Compound & Space group & Case & Functional & Result & experimental value \\
\hline
Hg$_2$Cd$_2$O$_3$Te & P4/mmm, tetragonal & - & MACE-MPA-0 (machine-learned potential) & formation energy -0.41 eV/atom & - \\
monoclinic ZrO2 & P21/c & +0.75% biaxial strain in the (001) plane & GGA-PBE & volume 12.1 Å³/atom & unstrained ZrO2 (P21/c): volume = 11.72 Å³/atom (diffraction) \\
PdNi$_2$ZnSb$_4$ & P2/m, monoclinic & +1.5% biaxial strain in the (100) plane & MACE-MPA-0 (machine-learned potential) & volume 20.1 Å³/atom & - \\
PbSrTi2O6 & Fm-3m & - & GGA-PBEsol & lattice constant a 7.813 Å; density 6.776 g/cm³; mean distance to the nearest neighbour 2.115 Å & - \\
Y6ScInN8 & C2/m & +2.4% uniaxial strain along [001] & r²SCAN & energy relative to the unstrained cell 6.742 meV/atom; uniaxial stress, positive in tension 6.434 GPa & - \\
Hf$_2$ZrTiO$_8$ & I-42m, tetragonal & +0.8% uniaxial strain along [100] & PET-OMAD-S (machine-learned potential) & energy relative to the unstrained cell 0.605 meV/atom; uniaxial stress, positive in tension 2.278 GPa & - \\
HfO2 & Pca21 & -3.6% biaxial strain in the (001) plane & GGA-PBE & lattice constant a 5.097 Å; lattice constant b 4.887 Å; lattice constant c 5.221 Å; density 10.75 g/cm³; mean distance to the nearest neighbour 2.046 Å; shortest distance from Hf to its first shell of neighbours 2.014 Å & unstrained HfO2 (phase not stated): density = 10.108 g/cm³ (X-ray diffraction) \\
FeBrCl & P4/nmm, tetragonal & - & optB86b-vdW & largest spin moment on one atom 3.487 μB & - \\
GaB3N2P2 & Amm2 & - & PET-OMAD-S (machine-learned potential) & volume 10.4 Å³/atom & - \\
Mg2Zn3O5 & Imm2 & -3% biaxial strain in the (010) plane & r²SCAN & lattice constant a 3.132 Å; lattice constant b 16.56 Å; lattice constant c 4.421 Å; density 4.704 g/cm³; mean distance to the nearest neighbour 1.947 Å; shortest distance from Mg to its first shell of neighbours 1.935 Å & - \\
TaNbW$_2$Se$_8$ & Pmm2, orthorhombic & -3.6% biaxial strain in the (010) plane & GFN1-xTB (tight binding) & density of states within about 0.4 eV of the Fermi level 0.528 states/eV per atom; energy relative to the unstrained cell 25.40 meV/atom; mean in-plane stress, positive in tension -5.985 GPa & - \\
TiSSe & - & 2D sheet & GGA-PBE & lattice constant a 3.477 Å; mean distance to the nearest neighbour 2.469 Å; height between the outermost atoms 2.963 Å & - \\
CdS & P6$_3$/mmc, hexagonal & - & GGA-PBEsol & density 5.999 g/cm³; mean distance to the nearest neighbour 2.714 Å; lattice constant a 3.809 Å; lattice constant c 6.365 Å; shortest distance from Cd to another atom 2.714 Å & CdS (wurtzite, zincblende): density = 4.82 g/cm³ (300 K) \\
TiGeSi$_2$N$_4$O$_2$ & P1, triclinic & +1% uniaxial strain along [010] & GGA-PBEsol & calculated band gap 2.61 eV & - \\
NaAsTe2 & P4/mbm & - & DFT-LDA & density of states within about 0.2 eV of the Fermi level 0.750 states/eV per atom & - \\
Ca$_2$ZrTiO$_6$ & P4/mmm, tetragonal & - & HSE & calculated smallest direct gap 4.087 eV & - \\